DFT (r2SCAN) run on Rb2AgTaS4 (010) in Fddd, 6.8 Å film finished: calculated smallest direct gap = 2.783 eV
BEEF-vdW run on LaBiO2Te in I4mm, (100) surface, 8.1 Å film finished: calculated smallest direct gap = 1.390 eV
HSE06+D3 run on Ca2CdI6 in C2/m, sheet, 1 layer finished: calculated smallest direct gap = 3.911 eV
HISS run on ordered PbSe0.5Te0.5 (010) in C2/m, 17.8 Å film finished: calculated smallest direct gap = 1.368 eV [observed: bulk PbSe0.5Te0.5 (alloy, Fm-3m): band gap = 0.3 eV (300 K, optical gap)]
DFT-LDA run on 2H-aluminum phosphide (11-20), 15.4 Å film finished: calculated smallest direct gap = 1.824 eV [observed: bulk AlP (cubic, F-43m): smallest direct gap = 3.6 eV (4.2 K, at Γ point)]
hybrid DFT (HSE06) run on Ra2SrPo3 in P-3m1 finished: calculated smallest direct gap = 2.264 eV, reciprocal of the direction-averaged inverse hole effective mass = 0.292 m_e
HISS run on Cs2KIrF6 (110) in Fm-3m, 6.4 Å film finished: calculated smallest direct gap = 4.298 eV
hybrid DFT (HSE06) run on InGa4NAs4 (010) in Cm, 3.9 Å film finished: calculated smallest direct gap = 2.606 eV
HSE12+SOC run on Y2PtSi (010) in Amm2, 4.0 Å film finished: calculated smallest direct gap = 0.516 eV
HISS run on Ba2TiS3Se (010) in Immm, 12.2 Å film finished: calculated smallest direct gap = 1.336 eV
HISS run on Hg3S2Se in Cc finished: calculated smallest direct gap = 0.537 eV
hybrid DFT (HSE06) run on cuprous oxide (100) in Cmcm, 3.7 Å film finished: calculated smallest direct gap = 2.162 eV [observed: bulk Cu2O (cuprite, Pn-3m): band gap = 2.2 eV]
optB88-vdW run on germanium disulfide in Fdd2 finished: calculated smallest direct gap = 2.332 eV
DFT (PBEsol) run on Cu2CdSiS3Se in Cm finished: calculated smallest direct gap = 0.878 eV
BEEF-vdW run on ScBiS3 in P21/m finished: calculated smallest direct gap = 1.417 eV
r²SCAN+rVV10 run on ordered AlP0.8Sb0.2 (100) in I-4, 13.3 Å film finished: calculated smallest direct gap = 1.280 eV
HISS run on Hg2As3Br in C2/c, (100) surface, 8.0 Å film finished: calculated smallest direct gap = 2.476 eV
hybrid DFT (HSE06) run on Tl2HgBr4 in C2/m, (001) surface, 7.4 Å film finished: calculated smallest direct gap = 3.488 eV
DFT-LDA run on SrBe2P2 in I4/mmm finished: calculated smallest direct gap = 0.650 eV
DFT-LDA run on PbGe2Br6 in C2/m, two-dimensional (2D) nanosheet, 2 layers finished: calculated smallest direct gap = 2.316 eV
hybrid DFT (HSE06) run on Sc2BiSbTe6 in Pm finished: calculated smallest direct gap = 1.187 eV
HSE12 run on Sc2Zr2O7 (010) in C2/m, 4.4 Å film finished: calculated smallest direct gap = 5.524 eV
DFT (PBEsol) run on CdHg4Se3Te2 (100) in Imm2, 8.9 Å film finished: calculated smallest direct gap = 0.563 eV
DFT-LDA run on ScCuSSe (100) in C2/m, 12.4 Å film finished: calculated smallest direct gap = 0.735 eV
HSE03+SOC run on NbSeI in F-43m, (001) surface, 10.7 Å film finished: calculated smallest direct gap = 0.954 eV
HSE12s run on Rb5H3Cl2 in C2/m finished: calculated smallest direct gap = 4.313 eV
DFT-LDA run on SrZnSi (11-20) in P63/mmc, 8.5 Å film finished: calculated smallest direct gap = 0.418 eV
DFT (PBEsol) run on Mg2CdZnSe4 (11-20) in P3m1, 10.4 Å film finished: calculated smallest direct gap = 1.951 eV
HISS run on CaTi2WO8 in C2/m, (100) surface, 10.5 Å film finished: calculated smallest direct gap = 4.018 eV
DFT (PBEsol) run on calcium peroxide, (001) thin film, about 14 Å thick, with Mg for the outermost Ca finished: calculated smallest direct gap = 2.298 eV
DFT-LDA run on BeAg2I4 in I-42m finished: calculated smallest direct gap = 2.196 eV
hybrid DFT (HSE06) run on Sn3P4 (11-20) in R-3m, 8.2 Å film finished: calculated smallest direct gap = 0.338 eV